Experiment gives Ga1 O4 P1 (P3121) a band gap of 7.1 eV. With HSE06@PBE, we obtain for Ga1 O4 P1 in No. 82 a theoretical direct band gap of 7.038 eV.
With LDA, we obtain for platinum sulfide (PtS2) in No. 164 a lowest zone-center optical phonon frequency (negative if imaginary) of 298.5 cm-1.